orthorhombic LuNiAl2 (#63), (001) surface plane, 13.5 Å film by BLYP → electron work function 3.42 eV
trigonal nickel monoaluminide (NiAl) (#156), (11-20) surface plane, 5.4 Å film by r²SCAN → electron work function 4.38 eV [experimental value: NiAl (CsCl structure (B2), Pm-3m): work function 4.81 eV ((110) face, photoemission low-energy cutoff)]
trigonal FeCoNi2 (#164), (11-20) surface plane, 3.7 Å film by r²SCAN → electron work function 4.11 eV
tetragonal Lu2BiO2 (#139), (101) surface plane, 10.9 Å film by r²SCAN (remark: doubtful) → electron work function 2.55 eV
tetragonal BaMn2Bi2 (#139), (101) surface plane, 8.6 Å film by HSE (remark: not the ground state) → electron work function 4.02 eV
tetragonal Nb4CrN5 (#87), (001) surface plane, 8.6 Å film by HSE12s (remark: doubtful: this k-mesh is coarse for a metal) → electron work function 2.83 eV
Pd6Al5 (Immm), (001) surface, 19.3 Å film by DFT-LDA → electron work function 4.97 eV
tetragonal BaFeP (#129), (101) surface plane, 10.6 Å film by GGA-PBEsol → electron work function 3.06 eV
YAu2In, (110)-oriented slab, about 7 Å thick, with Hg for the outermost Au by GGA-PBEsol → electron work function 4.31 eV
Pt3Ag2 (I4/mmm), (110) surface, 5.9 Å film by r²SCAN → electron work function 5.05 eV
monoclinic IrSbP (#14), (001) surface plane, 5.8 Å film by WC → electron work function 4.71 eV
orthorhombic W3Mo2 (#69), (010) surface plane, 6.7 Å film by optB88-vdW → electron work function 4.99 eV
Ta4PtNi, (101)-oriented slab, about 8 Å thick, with Cu for the outermost Ni by r²SCAN → electron work function 4.45 eV
orthorhombic LaPt2Ge (#63), (100) surface plane, 10.2 Å film by SCAN+rVV10 → electron work function 3.80 eV
orthorhombic Fe2CoPt3 (#65), (010) surface plane, 5.7 Å film by r²SCAN → electron work function 4.95 eV
tetragonal CaTaIr (#129), (100) surface plane, 4.5 Å film by r²SCAN → electron work function 2.63 eV